Simulation summary

Within DFT (r2SCAN), NaBaLaBr6 [P3] (+0.5% biaxial strain in the (0001) plane) is found to have a V/N of 31 Å3/atom. Within rVV10, PtZrVTe6 [Cm, #8] is found to have a V/N of 29 Å3/atom. Within DFT (r2SCAN), KBrCl6 [C2/m, #12] is found to have a V/N of 32 Å3/atom. Within DFT (r2SCAN), MgPtPd2 [P4/mmm] is found to have a V/N of 15 Å3/atom. Within MS-PBEl, WRu6Al5 [Cmmm, #65] is found to have a V/N of 14 Å3/atom. Experimentally, Sn (Fd-3m) has a volume of 34.19 Å³/atom (diffraction). α-Sn [Fd-3m] was studied in MS2, where its V/N equals 35 Å3/atom. Within DFT (PBEsol), CrRuFe2 [P4/mmm, #123] (remark: doubtful) is found to have a V/N of 11 Å3/atom. Ta5Nb4 [I4/mmm, #139] was studied in PET-OMat-S (machine-learned potential), where its V/N equals 18 Å3/atom. Within PET-OMat-S (machine-learned potential), CaYFe2O5 [P4/mmm, #123] is found to have a V/N of 13 Å3/atom. In the lab, TiPdGe (P-62m) shows a volume of 15.52 Å³/atom (293 K, diffraction). Within DFT-LDA, TiPdGe [F-43m] is found to have a V/N of 17 Å3/atom. Experiment gives Mg2GeO4 (Fd-3m) a volume of 10.01 Å³/atom (diffraction). Within PBEsol+U, magnesium orthogermanate [I-42d, #122] is found to have a V/N of 12 Å3/atom. Within PET-OMat-S (machine-learned potential), Y4C3 [I-43d, #220] (under an applied pressure of 4.5 GPa) is found to have a V/N of 17 Å3/atom.